1. Rb2CuTaS4 (space group Fddd): r²SCAN+rVV10 highest phonon frequency 439 cm-1, mean phonon frequency 173 cm-1, Debye temperature of the mean phonon frequency 333 K, widest phonon gap 142 cm-1, zero point energy 32.3 meV/atom, isochoric specific heat at 298 K 0.338 J/(g K)
2. MgGeTeO6 (space group P-31c): r2SCAN highest phonon frequency 766 cm-1, highest longitudinal phonon frequency at gamma 766 cm-1, mean phonon frequency 427 cm-1, Debye temperature of the mean phonon frequency 820 K, widest phonon gap 19 cm-1, zero point energy 79.5 meV/atom
3. TiPt8 (space group I4/mmm): r2SCAN highest phonon frequency 234 cm-1, mean phonon frequency 133 cm-1, Debye temperature of the mean phonon frequency 255 K, widest phonon gap 0 cm-1, zero point energy 24.7 meV/atom, isochoric specific heat at 298 K 0.134 J/(g K)
4. FeSbO2F2 (space group C2/c): r²SCAN+U highest phonon frequency 734 cm-1, mean phonon frequency 308 cm-1, Debye temperature of the mean phonon frequency 591 K, widest phonon gap 0 cm-1, zero point energy 57.3 meV/atom, isochoric specific heat at 298 K 0.492 J/(g K)
5. BaMgB2O5 (space group P21/c): r2SCAN highest phonon frequency 1464 cm-1, highest longitudinal phonon frequency at gamma 1464 cm-1, mean phonon frequency 525 cm-1, Debye temperature of the mean phonon frequency 1007 K, widest phonon gap 148 cm-1, zero point energy 97.6 meV/atom
6. Cr3Si-type Mo3Al: r2SCAN highest phonon frequency 359 cm-1, mean phonon frequency 232 cm-1, Debye temperature of the mean phonon frequency 445 K, widest phonon gap 55 cm-1, zero point energy 43.1 meV/atom, isochoric specific heat at 298 K 0.283 J/(g K)
7. schmitterite (UTeO5) (space group Pbcm): r²SCAN+rVV10 (remark: has imaginary modes) highest phonon frequency 966 cm-1, highest longitudinal phonon frequency at gamma 966 cm-1
8. In7AlAs8 (space group F-43m): r²SCAN+rVV10 highest phonon frequency 331 cm-1, highest longitudinal phonon frequency at gamma 327 cm-1, mean phonon frequency 158 cm-1, Debye temperature of the mean phonon frequency 303 K, widest phonon gap 72 cm-1, zero point energy 29.3 meV/atom
9. LuNb6Cl18 (space group R-3): r²SCAN+rVV10 (remark: may be too low, without LO-TO splitting) highest phonon frequency 379 cm-1
10. alpha-CoI2 (space group P-3m1): r²SCAN+U+rVV10 highest phonon frequency 179 cm-1, highest longitudinal phonon frequency at gamma 173 cm-1, mean phonon frequency 102 cm-1, Debye temperature of the mean phonon frequency 196 K, widest phonon gap 0 cm-1, zero point energy 19.0 meV/atom
11. Sc3Ga5O12 (space group Ia-3d): r2SCAN highest phonon frequency 795 cm-1, mean phonon frequency 376 cm-1, Debye temperature of the mean phonon frequency 721 K, widest phonon gap 32 cm-1, zero point energy 69.9 meV/atom, isochoric specific heat at 298 K 0.553 J/(g K)
12. Ba2PtInO6 (space group R-3m): r2SCAN (remark: has imaginary modes; may be too low, without LO-TO splitting) highest phonon frequency 745 cm-1
13. BiGaO3 (space group Pmc21): r2SCAN highest phonon frequency 727 cm-1, highest longitudinal phonon frequency at gamma 718 cm-1, mean phonon frequency 318 cm-1, Debye temperature of the mean phonon frequency 610 K, widest phonon gap 0 cm-1, zero point energy 59.1 meV/atom
14. C14H12Co3N2O12 (space group P-1): r²SCAN+rVV10 highest phonon frequency 3729 cm-1, mean phonon frequency 947 cm-1, Debye temperature of the mean phonon frequency 1817 K, widest phonon gap 1477 cm-1, zero point energy 176.2 meV/atom, isochoric specific heat at 298 K 0.864 J/(g K)
15. RbLa2NbO6 (space group C2/m): r2SCAN highest phonon frequency 828 cm-1, highest longitudinal phonon frequency at gamma 828 cm-1, mean phonon frequency 297 cm-1, Debye temperature of the mean phonon frequency 570 K, widest phonon gap 49 cm-1, zero point energy 55.2 meV/atom
16. LiGe2N3 (space group Cmc21): r2SCAN highest phonon frequency 957 cm-1, highest longitudinal phonon frequency at gamma 957 cm-1, mean phonon frequency 458 cm-1, Debye temperature of the mean phonon frequency 879 K, widest phonon gap 94 cm-1, zero point energy 85.2 meV/atom
17. LaRh(BO3)2 (space group R-3): r2SCAN highest phonon frequency 1341 cm-1, highest longitudinal phonon frequency at gamma 1341 cm-1, mean phonon frequency 517 cm-1, Debye temperature of the mean phonon frequency 992 K, widest phonon gap 258 cm-1, zero point energy 96.2 meV/atom
18. Ca2SnMoO6 (space group P21/c): r2SCAN highest phonon frequency 729 cm-1, mean phonon frequency 334 cm-1, Debye temperature of the mean phonon frequency 641 K, widest phonon gap 43 cm-1, zero point energy 62.1 meV/atom, isochoric specific heat at 298 K 0.505 J/(g K)
19. vimsite (CaB2O2(OH)4): r2SCAN highest phonon frequency 3710 cm-1, highest longitudinal phonon frequency at gamma 3709 cm-1, mean phonon frequency 917 cm-1, Debye temperature of the mean phonon frequency 1759 K, widest phonon gap 2024 cm-1, zero point energy 170.5 meV/atom
20. Ba5Cr5O14 (space group C2/m): r²SCAN+U (remark: has imaginary modes; may be too low, without LO-TO splitting) highest phonon frequency 821 cm-1
21. Mg2WO5 (space group Cmcm): r2SCAN highest phonon frequency 937 cm-1, highest longitudinal phonon frequency at gamma 916 cm-1
22. Ba3CaS4 (space group Cmmm): r²SCAN+rVV10 highest phonon frequency 286 cm-1, highest longitudinal phonon frequency at gamma 286 cm-1, mean phonon frequency 144 cm-1, Debye temperature of the mean phonon frequency 277 K, widest phonon gap 0 cm-1, zero point energy 26.8 meV/atom
23. AgZnF6 (space group R-3): r2SCAN highest phonon frequency 591 cm-1, highest longitudinal phonon frequency at gamma 585 cm-1, mean phonon frequency 258 cm-1, Debye temperature of the mean phonon frequency 495 K, widest phonon gap 26 cm-1, zero point energy 48.0 meV/atom
24. Ba3Bi(BO3)3 (space group R-3): r2SCAN highest phonon frequency 1317 cm-1, highest longitudinal phonon frequency at gamma 1317 cm-1, mean phonon frequency 427 cm-1, Debye temperature of the mean phonon frequency 820 K, widest phonon gap 228 cm-1, zero point energy 79.5 meV/atom
25. Li5GaO4 (space group Pbca): r2SCAN highest phonon frequency 758 cm-1, highest longitudinal phonon frequency at gamma 758 cm-1, mean phonon frequency 414 cm-1, Debye temperature of the mean phonon frequency 795 K, widest phonon gap 24 cm-1, zero point energy 77.1 meV/atom
26. BaMn2Sb2 (space group I4/mmm): r²SCAN+rVV10 highest phonon frequency 214 cm-1, highest longitudinal phonon frequency at gamma 212 cm-1, mean phonon frequency 120 cm-1, Debye temperature of the mean phonon frequency 231 K, widest phonon gap 13 cm-1, zero point energy 22.4 meV/atom [experiment: Debye temperature = 202 K (tetragonal ThCr2Si2-type, calorimetric, heat capacity)]
27. HfSnS4 (space group P2/m): r²SCAN+rVV10 highest phonon frequency 346 cm-1, highest longitudinal phonon frequency at gamma 342 cm-1, mean phonon frequency 204 cm-1, Debye temperature of the mean phonon frequency 391 K, widest phonon gap 0 cm-1, zero point energy 37.9 meV/atom
28. beta-Ca(BH4)2 (space group P42/m): r2SCAN highest phonon frequency 2489 cm-1, mean phonon frequency 1076 cm-1, Debye temperature of the mean phonon frequency 2064 K, widest phonon gap 1040 cm-1, zero point energy 200.1 meV/atom, isochoric specific heat at 298 K 1.64 J/(g K)
29. Mn2AsPO7 (space group Cm): r²SCAN+U highest phonon frequency 1123 cm-1, highest longitudinal phonon frequency at gamma 1119 cm-1
30. GaAsSeS3 (space group P1): r²SCAN+rVV10 highest phonon frequency 416 cm-1, highest longitudinal phonon frequency at gamma 415 cm-1, mean phonon frequency 210 cm-1, Debye temperature of the mean phonon frequency 403 K, widest phonon gap 38 cm-1, zero point energy 39.1 meV/atom
31. SrS3 (space group Aea2): r²SCAN+rVV10 highest phonon frequency 483 cm-1, highest longitudinal phonon frequency at gamma 483 cm-1, mean phonon frequency 195 cm-1, Debye temperature of the mean phonon frequency 374 K, widest phonon gap 194 cm-1, zero point energy 36.2 meV/atom
32. CuIn5S8 (space group C2): r2SCAN highest phonon frequency 355 cm-1, highest longitudinal phonon frequency at gamma 355 cm-1, mean phonon frequency 191 cm-1, Debye temperature of the mean phonon frequency 367 K, widest phonon gap 58 cm-1, zero point energy 35.6 meV/atom